First-principles data

1. Al2HgTeSe3 in #1: r2SCAN+rVV10 V/N 27 Å^3/atom
2. Li3MgBeAl7Sb4Te8 in P1: r2SCAN+rVV10 V/N 29 Å^3/atom
3. Hg2Ag2SiSe3S2 in #4: r2SCAN meta-GGA hydrogenic donor binding energy 6.3 meV, effective Bohr radius of a hydrogenic donor 68.3 Å, ε_static (point-charge screening) 16.6
4. NaZr2N3 in Immm: DD-r2SCANH with spin-orbit coupling calculated electronic band gap 1.9 eV
5. GaCo3B in #221, (111) facet: r2SCAN meta-GGA work function 5.0 eV
6. Zr3Si2C2 in #194, (10-10) facet: r2SCAN meta-GGA work function 3.6 eV
7. Hf5Ba3O13 in #51, (001) facet: RPBE ΔE_C (RPBE) 4.95 eV
8. InScS3 in #62: r2SCAN meta-GGA E_form -1.4 eV/atom
9. GaAuSc2 in #225: r2SCAN meta-GGA calculated electronic band gap 0.0 eV
10. Sc2SiTe in #166: HSE06 hybrid DFT calculated electronic band gap 0.0 eV
11. RuTiAgO6 in #65, (010) facet: r2SCAN meta-GGA work function 6.7 eV
12. Al2CTe in I-42d: HSE06+D3 total magnetic moment per atom 0.0 Bohr magnetons per atom
13. AgP3O8 in #2: HSE06 hybrid DFT calculated lowest direct bandgap 4.79 eV, calculated electronic band gap E_g with SOC included 4.43 eV
14. ordered AgSn0.25Ge0.75PH3I2Br in #1: derived from a search for surface states (r2SCAN) surface-to-bulk band gap ratio (semilocal DFT) 100 %
15. Zn3Ir2Ni8Sr6NaSi2 in #164: r2SCAN+rVV10 bulk modulus B_0 45 GPa
16. marcasite-type RuSb2 in #58: HSE06 hybrid DFT calculated electronic band gap 0.5 eV [experiment: band gap = 0.29 eV (marcasite, single crystal, electrical resistivity)]
17. VO(HCO2)2 in P4212: r2SCAN+U+rVV10 V/N 13 Å^3/atom
18. wolframite-type MgMoO4 in P2/c: r2SCAN+U ρ 4.69 g/cm³, ΔE vs. competing phases -45 meV/atom
19. Ru4Ta4HfMg5Na2 in #99: DFT (PBEsol) bulk modulus B_0 63 GPa
20. ordered Mg0.75Zn0.25O in #221: HSE06 hybrid DFT V/N 9 Å^3/atom
21. Pt9Ru3Y4 in #221: r2SCAN meta-GGA bulk modulus B_0 177 GPa
22. ordered Hg0.25Zn0.75O in #31, (110) facet: r2SCAN meta-GGA surface energy per unit area 0.9 J m-2
23. HfMg4O6 in #5: r2SCAN meta-GGA E_form -3.1 eV/atom
24. Ir2Hg2O7 in #227: r2SCAN meta-GGA (remark: the magnetic order is undecided) maximum local moment m_max 0.22 Bohr magnetons, μ_0M 0.10 T, absolute DOS spin polarization at E_F 4 %, energy gain of the FM state over the most stable alternative spin configuration -1 meV per magnetic atom
25. La3Ba5Sb6 in #4: r2SCAN+rVV10 (remark: the magnetic order is undecided) total magnetic moment per atom 0.1 Bohr magnetons per atom
26. Al3YN4 in #8: r2SCAN+rVV10 ρ 3.86 g/cm³, ΔE vs. competing phases 282 meV/atom, cohesive energy 5.83 eV/atom
27. AlNiTa in #63: r2SCAN meta-GGA net transport spin polarization along the majority-spin direction 0.00 %, ħω_p (minimum over directions) 1.71 eV, max. eigenvalue of the ω_p tensor 2.10 eV, ρλ figure of merit 31.5 10⁻¹⁶ Ω m², best-axis resistivity scaling figure of merit ρ_0 × λ 28.9 10⁻¹⁶ Ω m², (ρλ)_max (worst axis) 37.7 10⁻¹⁶ Ω m²
28. TiGe2O6 in #60: HSE06 hybrid DFT calculated electronic band gap 4.2 eV
29. BiNa3O4 in #13: r2SCAN meta-GGA ρ 5.48 g/cm³, ΔE vs. competing phases -73 meV/atom, cohesive energy 3.64 eV/atom
30. NiScO3 in P21/c: r2SCAN meta-GGA maximum local moment m_max 1.35 Bohr magnetons, μ_0M 0.24 T, energy gain of the FM state over the most stable alternative spin configuration 15 meV per magnetic atom
31. Mn9Li4O20 in #2: r2SCAN+U (remark: the magnetic order is undecided) maximum local moment m_max 2.69 Bohr magnetons, μ_0M 0.92 T, energy gain of the FM state over the most stable alternative spin configuration 0.0 meV per magnetic atom
32. CuSO4 in #62: r2SCAN+U+rVV10 E_form -1.3 eV/atom [experiment: formation enthalpy = -184 kcal/mol (298 K, anhydrous crystalline)]